r2SCAN run on wurtzite InP finished: lowest q = 0 optical phonon frequency ν_opt (minus sign if imaginary) = 54.34 1/cm, lattice thermal conductivity at 300 K, averaged over x, y and z = 73.27 W/(m·K), κ_L perpendicular to c at 300 K = 74.29 W/(m·K), κ_L along the c axis at 300 K = 71.23 W/(m·K), isotopically pure lattice thermal conductivity κ_pure at 300 K, averaged over x, y and z = 73.90 W/(m·K); vs expt.: InP (cubic, F-43m): thermal conductivity 68 W/(m K) (300 K); InP (zincblende, F-43m): thermal conductivity 70 W/(m K) (298 K), thermal conductivity 68 W/(m K) (298 K)
HISS run on orthorhombic Sr₂CuO₃ (Immm), +2% uniaxial strain along [001] finished: mean atomic volume = 14.4 Å³ per atom; vs expt.: unstrained Sr2CuO3 (Immm): volume 14.54 Å³/atom (diffraction)